We ran PET-OMAD-S (machine-learned potential) on Ru11Mo (R32) (ε_[1-100] = -0.5%, uniaxial) and found that its volume per atom is 13.4 Å³/atom.

We ran DFT (PBE) on GeSiCSn (R3m) ((0001) plane strained biaxially by -2%) and found that its volume per atom is 18.4 Å³/atom.

We ran optB88-vdW on ordered K1.5Na0.5SO4 (P-3m1) and found that its volume per atom is 14.4 Å³/atom. Experiment gives it a volume of 14.59 Å³/atom (diffraction).

We ran SevenNet-0 (machine-learned potential) on GeSc2STe3 (Imm2) (remark: doubtful: it relaxed to a cell whose proportions differ from the given one's by over 8%) and found that its volume per atom is 28.2 Å³/atom.